DFT results

Within r2SCAN, Cu2ZnSiTe2Se2 in C2 is found to have an electronic dielectric constant of 9.77, an ionic contribution to the dielectric constant of 2.11, a refractive index of 3.13, a birefringence of 0.148, a below-bandgap Fresnel reflectance of 0.265 and an electronic dipole polarizability of 33.8 Å³ per formula unit.

PbBaGeO₄ in P2₁2₁2₁ was studied in r2SCAN, where its electronic dielectric constant equals 3.88, its ionic contribution to the dielectric constant equals 9.98, its refractive index equals 1.97, its birefringence equals 0.031, its below-bandgap Fresnel reflectance equals 0.107 and its electronic dipole polarizability equals 14.3 Å³ per formula unit.

Within HSE06, KSn2(AsO4)3 in R-3c is found to have an electronic dielectric constant of 2.80, a refractive index of 1.67, a birefringence of 0.012, a below-bandgap Fresnel reflectance of 0.064 and an electronic dipole polarizability of 24.7 Å³ per formula unit.

Within HSE06, NiNaRb₂F₆ in I4/mmm is found to have an electronic dielectric constant of 2.27, a refractive index of 1.51, a birefringence of 0.025, a below-bandgap Fresnel reflectance of 0.041 and an electronic dipole polarizability of 10.2 Å³ per formula unit.

Within r2SCAN and r2SCAN+rVV10, SnCa₂Se₃ in Immm (remark: has imaginary modes) is found to have an electronic dielectric constant of 9.13, a refractive index of 3.02, a birefringence of 0.887, a below-bandgap Fresnel reflectance of 0.253, an electronic dipole polarizability of 27.6 Å³ per formula unit and a highest polar LO phonon frequency of 246 1/cm.

Within r2SCAN and r2SCAN+rVV10, Li2Nb4O11 in C2/m (remark: has imaginary modes) is found to have an electronic dielectric constant of 3.92, a refractive index of 1.98, a birefringence of 0.199, a below-bandgap Fresnel reflectance of 0.108, an electronic dipole polarizability of 26.2 Å³ per formula unit and a highest polar LO phonon frequency of 1029 1/cm.

Within HSE06, Ba6Bi2Te3O18 in Immm is found to have an electronic dielectric constant of 4.20, a refractive index of 2.05, a birefringence of 0.022, a below-bandgap Fresnel reflectance of 0.118 and an electronic dipole polarizability of 56.9 Å³ per formula unit.

Within r2SCAN+U and HSE06, Fe₅O₄F₈ in Cmmm is found to have an electronic dielectric constant of 4.01, an ionic contribution to the dielectric constant of 8.49, a refractive index of 2.00, a birefringence of 0.470, a below-bandgap Fresnel reflectance of 0.112 and an electronic dipole polarizability of 23.0 Å³ per formula unit.

Within r2SCAN, Na₃AsS₃ in P2₁3 is found to have an electronic dielectric constant of 4.15, an ionic contribution to the dielectric constant of 5.75, a refractive index of 2.04, a birefringence of 0.000, a below-bandgap Fresnel reflectance of 0.117 and an electronic dipole polarizability of 19.0 Å³ per formula unit.

Within r2SCAN, RbHTeOF₄ in C2/c is found to have an electronic dielectric constant of 2.25, an ionic contribution to the dielectric constant of 3.49, a refractive index of 1.50, a birefringence of 0.043, a below-bandgap Fresnel reflectance of 0.040 and an electronic dipole polarizability of 9.23 Å³ per formula unit.

VMgBaF₆ in P3̄1c was studied in r2SCAN+U and HSE06, where its electronic dielectric constant equals 2.07, its ionic contribution to the dielectric constant equals 4.38, its refractive index equals 1.44, its birefringence equals 0.004, its below-bandgap Fresnel reflectance equals 0.032 and its electronic dipole polarizability equals 8.83 Å³ per formula unit.

Within r2SCAN, K2SO3 in P-3m1 is found to have an electronic dielectric constant of 2.40, an ionic contribution to the dielectric constant of 4.45, a refractive index of 1.55, a birefringence of 0.034, a below-bandgap Fresnel reflectance of 0.046 and an electronic dipole polarizability of 8.08 Å³ per formula unit.

SrZnSe₂O₈ in R3̄ was studied in HSE06, where its electronic dielectric constant equals 3.05, its refractive index equals 1.75, its birefringence equals 0.044, its below-bandgap Fresnel reflectance equals 0.074 and its electronic dipole polarizability equals 14.9 Å³ per formula unit.

Ga₂ZnTe₃S in P1 was studied in r2SCAN and r2SCAN+rVV10, where its electronic dielectric constant equals 8.31, its ionic contribution to the dielectric constant equals 2.88, its refractive index equals 2.88, its birefringence equals 0.144, its below-bandgap Fresnel reflectance equals 0.235 and its electronic dipole polarizability equals 32.8 Å³ per formula unit.

Ti₂Y₂O₇ in C2/m was studied in HSE06, where its electronic dielectric constant equals 3.61, its refractive index equals 1.90, its birefringence equals 0.063, its below-bandgap Fresnel reflectance equals 0.096 and its electronic dipole polarizability equals 18.0 Å³ per formula unit. In the lab, Ti2Y2O7 (Fd-3m) shows a refractive index of 2.34 (quoted bulk value).

ScBiSr₂O₆ in R3̄ was studied in r2SCAN (remark: has imaginary modes), where its electronic dielectric constant equals 4.39, its refractive index equals 2.09, its birefringence equals 0.023, its below-bandgap Fresnel reflectance equals 0.125, its electronic dipole polarizability equals 17.5 Å³ per formula unit and its highest polar LO phonon frequency equals 695 1/cm.

Within HSE06, TiHf₇O₁₆ in P1 is found to have an electronic dielectric constant of 4.60, a refractive index of 2.15, a birefringence of 0.055, a below-bandgap Fresnel reflectance of 0.133 and an electronic dipole polarizability of 34.4 Å³ per formula unit.

Within r2SCAN, ErNaSe₂ in R3̄m is found to have an electronic dielectric constant of 5.38, an ionic contribution to the dielectric constant of 7.63, a refractive index of 2.32, a birefringence of 0.297, a below-bandgap Fresnel reflectance of 0.158 and an electronic dipole polarizability of 14.2 Å³ per formula unit.

RhZnSr₂O₆ in P2₁/c was studied in HSE06, where its electronic dielectric constant equals 7.43, its refractive index equals 2.73, its birefringence equals 0.033, its below-bandgap Fresnel reflectance equals 0.215 and its electronic dipole polarizability equals 19.9 Å³ per formula unit.

Ag2HgGeTe2S2 in Fmm2 was studied in HSE06, where its electronic dielectric constant equals 8.75, its refractive index equals 2.96, its birefringence equals 0.409, its below-bandgap Fresnel reflectance equals 0.245 and its electronic dipole polarizability equals 37.3 Å³ per formula unit.

Mg₃Se₂S in Immm was studied in HSE06, where its electronic dielectric constant equals 5.56, its refractive index equals 2.36, its birefringence equals 0.004, its below-bandgap Fresnel reflectance equals 0.164 and its electronic dipole polarizability equals 16.9 Å³ per formula unit.

Within r2SCAN, Y₃LaS₆ in P2₁/m is found to have an electronic dielectric constant of 6.19, an ionic contribution to the dielectric constant of 9.48, a refractive index of 2.49, a birefringence of 0.045, a below-bandgap Fresnel reflectance of 0.182 and an electronic dipole polarizability of 36.5 Å³ per formula unit.

Within r2SCAN, Ag2BeSiS4 in I-4 is found to have an electronic dielectric constant of 5.86, an ionic contribution to the dielectric constant of 2.55, a refractive index of 2.42, a birefringence of 0.101, a below-bandgap Fresnel reflectance of 0.172 and an electronic dipole polarizability of 22.6 Å³ per formula unit.

V₂Sr₂O₇ in P1̄ was studied in r2SCAN, where its electronic dielectric constant equals 3.64, its ionic contribution to the dielectric constant equals 9.89, its refractive index equals 1.91, its birefringence equals 0.164, its below-bandgap Fresnel reflectance equals 0.098 and its electronic dipole polarizability equals 17.6 Å³ per formula unit.